Relaxed structures from a DFT study of diamond (Fd-3m) with Ge on 3.12% of the C sites (5.5×10²¹ cm⁻³); periodic array of neutral dopants, at the undoped r2SCAN lattice

They can include metastable forms, forms that only their symmetry keeps from distorting, and reference structures, such as a clean host or a free molecule. Many lattices were held, and may come from another functional.

A doped cell (GeC31), relaxed in r2SCAN on the undoped crystal's lattice:
{"group": "I-43m", "cell": {"a": 7.119}, "sites": [["C", "6b", 0, 0, 0.5], ["C", "8c", 0.1432, 0.1432, 0.8568], ["C", "24g", 0.0032, 0.2547, 0.7453], ["C", "24g", 0.122, 0.122, 0.3762], ["Ge", "2a", 0, 0, 0]]}
